Calculated properties

Cu₄GeSiO₈ (space group I-4, tetragonal) was studied in SevenNet-0 (machine-learned potential) (remark: doubtful: it relaxed to a cell whose proportions differ from the given one's by over 8%), where its atomic volume equals 12 Å3/atom.
Within MACE-MPA-0 (machine-learned potential), Sn₂GeTe₃ (space group P-3m1, trigonal) (-1% biaxial strain in the (0001) plane) is found to have an atomic volume of 30 Å3/atom.
Ge3N2P2 (space group P21/m) was studied in PBEsol, where its atomic volume equals 17 Å3/atom.
Within SevenNet-l3i5 (machine-learned potential), PrFe2GaP (space group I4mm) is found to have an atomic volume of 16 Å3/atom.
Mg2PCl (space group R3m) was studied in PBEsol+D3(BJ), where its atomic volume equals 24 Å3/atom.
zinc-blende ZnSe (space group F-43m) was studied in PBE, where its atomic volume equals 24 Å3/atom. In the lab, ZnSe (F-43m) shows a volume of 22.55 Å³/atom (diffraction).
Within r2SCAN, NiGeAs (space group F-43m) is found to have an atomic volume of 16 Å3/atom.
Within rSCAN, ScNbN2Cl2 (space group P-6m2) is found to have an atomic volume of 17 Å3/atom.